ordered Sn0.5Ge0.5O2 (space group Pmn21, orthorhombic)
functional: PBE
theoretical electronic band gap: 0.67 eV

orthorhombic Cu2MnGeS4
functional: PBE
remark: doubtful: the gap is so narrow that the bands may be inverted
m_e*: 1.40 m_e

Al2PAs (space group P3m1)
functional: MACE-MPA-0+D3(BJ) (machine-learned potential)
formation energy from the elements: -0.50 eV/atom

Nb3Si (space group Pm-3m, cubic)
functional: PBE
crystallographic density D_x: 7.581 g/cc
avg. NN distance r_NN: 2.875 angstrom
unit-cell edge length a: 4.066 angstrom
average distance from the Nb site to its 12 nearest neighbors: 2.875 angstrom
lab value: a = 4.211 Å (cubic, Cu3Au type); Nb3Si (Ti3P type, P42/n): density = 7.53 g/cm³

Bi2RuFeO6 (space group R3), -2% biaxial strain in the (0001) plane
functional: PBEsol
volume: 12.1 Å^3/atom

PbGe7 (space group P3m1, trigonal), +2.4% uniaxial strain along [1-100]
functional: PBEsol
density of states N(E) averaged over approximately E_F ± 0.2 eV: 0.148 states/eV per atom

MnFeAlAs (space group P21, monoclinic), +1% uniaxial strain along [100]
functional: PET-OMat-S (machine-learned potential)
volume: 13.1 Å^3/atom

MnP-type NiSi (space group Pnma), -1% uniaxial strain along [010]
functional: PBE
distance from nickel to the furthest atom in its first coordination sphere: 2.701 angstrom
mean transverse normal strain: 0.426 %

CsBa2PI2 (space group P-6m2), +2.25% shear strain between [0001] and [11-20]
functional: LDA
remark: without LO-TO splitting
top zone-centre optical mode: 229 cm^-1

VBr2 (space group P-3m1, trigonal)
functional: rSCAN
remark: not the ground state
largest local magnetic moment (spin contribution): 2.574 μ_B

TaCu (space group R-3m, rhombohedral)
functional: r²SCAN+rVV10
theoretical electronic band gap: 0.00 eV

InLiO (space group P4/mmm)
functional: PBE
density of states N(E) averaged over approximately E_F ± 0.4 eV: 0.163 states/eV per atom

Pt6GeSi2 (space group P-6), -1% uniaxial strain along [0001]
functional: SCAN
density of states N(E) averaged over approximately E_F ± 0.2 eV: 0.192 states/eV per atom

Ni3Ta (space group I4/mmm, tetragonal), on the lattice of Ni3Fe
functional: revPBE
total magnetic moment per atom: 0.00 Bohr magnetons per atom

ordered Al2Ge0.5Si0.5S5 (space group Pmn21, orthorhombic)
functional: PET-OMat-S (machine-learned potential)
min. optical phonon freq. at Γ (imag. as negative): -52.06 cm^-1

wurtzite CdSe (space group P63mc, hexagonal), -1.6% biaxial strain in the (0001) plane
functional: PET-MAD-S 1.6 (machine-learned potential)
E_strain: 3.653 meV/atom
⟨σ_∥⟩ (tension positive): -1.280 GPa

WS2, two-dimensional crystal, +0.5% uniaxial strain along a shortest lattice vector
functional: r2SCAN
min. optical phonon freq. at Γ (imag. as negative): 292.6 cm^-1

ordered ZnSn0.5Ge0.5O3 (space group R3, rhombohedral)
functional: AM05
theoretical electronic band gap: 1.19 eV

Si2GeSn (space group P-4m2), +2.4% biaxial strain in the (001) plane
functional: GFN1-xTB (tight binding)
min. optical phonon freq. at Γ (imag. as negative): 48.30 cm^-1

SnS2, two-dimensional crystal, +4.5% biaxial strain in its plane
functional: PBEsol+D3(BJ)
electron affinity χ: 5.41 eV

Tl5Te3 (space group I4/mcm, tetragonal), +2% biaxial strain in the (100) plane, other dimensions held
functional: rev-vdW-DF2
density of states N(E) averaged over approximately E_F ± 0.4 eV: 0.348 states/eV per atom

CrNbS4 (space group P-6m2), +1% biaxial strain in the (0001) plane
functional: rVV10
remark: doubtful
ε_zz (z normal to the (0001) plane): -0.340 %

ScBiO3 (space group R32, rhombohedral)
functional: PBE
crystallographic density D_x: 6.990 g/cc
avg. NN distance r_NN: 2.182 angstrom
unit-cell edge length a: 5.751 angstrom
cell length c: 15.03 angstrom
average distance from the Bi site to its 6 nearest neighbors: 2.416 angstrom

Li5AuCl6 (space group C2/m, monoclinic)
functional: PBE
theoretical electronic band gap: 3.11 eV

NaBiS2 (space group I41/amd), +3% biaxial strain in the (001) plane, other dimensions held
functional: HSE06@PBE
theoretical electronic band gap: 1.27 eV
lab value: NaBiS2 (alloy, Fm-3m): band gap = 1.4 eV (nanostructure, optical absorption)

M'-YTaO4, +0.8% biaxial strain in the (001) plane
functional: PBE
volume: 12.7 Å^3/atom
lab value: unstrained YTaO4 (P2/c): volume = 12.22 Å³/atom (diffraction)

SnSi5C6 (space group P3m1, trigonal), -3% uniaxial strain along [1-100]
functional: GLLB-SC
m_e*: 0.44 m_e

Na2Hg2CS (space group P-6m2, hexagonal)
functional: r2SCAN
remark: doubtful: it includes the strain energy of another functional's geometry
formation energy from the elements: 0.41 eV/atom

BiCuSeO (space group P4/nmm, tetragonal), -1% biaxial strain in the (110) plane
functional: PBEsol
unit-cell edge length a: 3.897 angstrom
cell length c: 8.799 angstrom
crystallographic density D_x: 9.138 g/cc
avg. NN distance r_NN: 2.399 angstrom
minimum first-shell distance around Se: 2.478 angstrom
distance from selenium to the furthest atom in its first coordination sphere: 2.478 angstrom
lab value: unstrained BiCuSeO (ZrCuSiAs type, P4/nmm): density = 8.9 g/cm³ (298 K, theoretical density from lattice parameters); unstrained BiCuSeO (tetragonal layered, LaFeAsO-type, P4/nmm): a = 3.928, c = 8.931 Å (298 K, powder XRD)

SrPbTi2O6 (space group P4/mmm, tetragonal), +2% biaxial strain in the (001) plane
functional: LDA
E_strain: 10.71 meV/atom
⟨σ_∥⟩ (tension positive): 7.391 GPa

hexagonal CdTe (space group P63mc, hexagonal)
functional: PET-OMAD-S+D3(BJ) (machine-learned potential)
G_VRH: 12.44 GPa
Hill-averaged Young's modulus: 34.15 GPa
elastic stiffness constant C11: 61.52 GPa
elastic stiffness constant C12: 39.24 GPa
elastic stiffness constant C13: 32.05 GPa
elastic stiffness constant C33: 72.17 GPa
lab value: CdTe (F-43m): shear modulus = 13.9 GPa (polycrystal); CdTe (cubic, F-43m): Young's modulus = 36.52 GPa

ordered MgSn0.5Ge0.5O3 (space group R3, rhombohedral)
functional: MACE-MPA-0 (machine-learned potential)
min. optical phonon freq. at Γ (imag. as negative): 193.9 cm^-1